CaCdOS [P63mc] by HSE06 -> V/N 19.6 Å3/atom
MoPAs [Cmc21], -2.25% biaxial strain in the (001) plane by r²SCAN -> V/N 15.4 Å3/atom
CuGaI4 [I-4] by r2SCAN-L -> V/N 37.2 Å3/atom [expt.: volume = 35.91 Å³/atom (diffraction)]
Cu2PbCl6 [R3] by HSE06+D3(BJ) -> V/N 23.3 Å3/atom
FeO2 [P42nm], -0.8% uniaxial strain along [100] by MACE-MPA-0+D3(BJ) (machine-learned potential) -> V/N 10.4 Å3/atom [expt.: unstrained FeO2 (P1): volume = 14.21 Å³/atom (diffraction)]
tetragonal YC2 [I4/mmm], -1% biaxial strain in the (001) plane by SOGGA -> V/N 13.1 Å3/atom [expt.: unstrained YC2 (I4/mmm): volume = 13.95 Å³/atom (diffraction)]
CaAuAs [P63mc] by PET-MAD-S 1.6 (machine-learned potential) (remark: doubtful) -> V/N 22.4 Å3/atom
AlNiP [P4/nmm] by optB86b-vdW -> V/N 13.3 Å3/atom